First-principles data

In the lab, NbRu (Pm-3m) shows a volume of 16.14 Å³/atom (diffraction). PBE predicts that B2 NbRu (Pm-3m) has a cell volume per atom of 16.1 Å³/atom.
PBE gives ZrHfN2 (P4/mmm) a Debye temperature from elastic constants of 556.6 K.
PBE+D3(BJ) predicts that ordered W0.5Mo0.5Se0.75Te1.25 (Pm) has a density of states within about 0.4 eV of the Fermi energy of 0.316 states/eV per atom.
LDA gives lutetium oxychloride (LuOCl) (P4/nmm) (at the lattice parameters of LaOCl) a lowest ω_opt(Γ) (< 0 if imaginary) of -61.83 cm-1, a ⟨ε_∞⟩ of 4.330, a zero-frequency electronic refractive index (directional average) of 2.081 and an extraordinary minus ordinary refractive index of -0.092.
WC gives rubidium copper sulfide (RbCu3S2) (C2/m) (at the lattice parameters of KCu3S2) a calculated band-gap energy of 0.57 eV.
MACE-MPA-0+D3(BJ) (machine-learned potential) gives ordered LuGa0.5Al0.5O3 (P-6m2) an elastic modulus C44 of 129.6 GPa, an isotropic Poisson ratio (VRH) of 0.296, a polycrystalline P-wave velocity of 5.985 km/s, a polycrystalline shear wave velocity of 3.221 km/s and a Debye temperature from elastic constants of 473.7 K.
r2SCAN predicts that HfGe3O8 (P-42m) has a mass density of 7.185 g/cm^3, a nearest-neighbor distance averaged over all atoms of 1.820 Å, a cell length a of 4.679 Å, a cell parameter along the c axis of 5.535 Å and a Ge-site bond length averaged over the 4 nearest neighbours of 1.815 Å.
r2SCAN gives CsLiZnF4 (P4/mmm) (at 6 GPa) an electron effective mass of 0.56 m₀.
MACE-MPA-0 (machine-learned potential) predicts that titanium platinum silicide (TiPtSi2) (Pmn21) has a ΔH_f of -0.57 eV per atom.
r2SCAN+D3(BJ) gives MoSeS (P-3m1) (+1.6% biaxial strain in the (0001) plane) an electron effective mass of 0.56 m₀.
PBEsol predicts that barium zirconium titanium oxide (Ba2Zr2Ti3O12) (R-3) (+4.5% strain applied along the [11-20] axis) has an electron effective mass of 2.04 m₀.
PBEsol gives chromium(II) chloride (CrCl2) (Pnn2) (-2.4% (001) biaxial strain, out-of-plane dimension fixed) a calculated band-gap energy of 0.54 eV.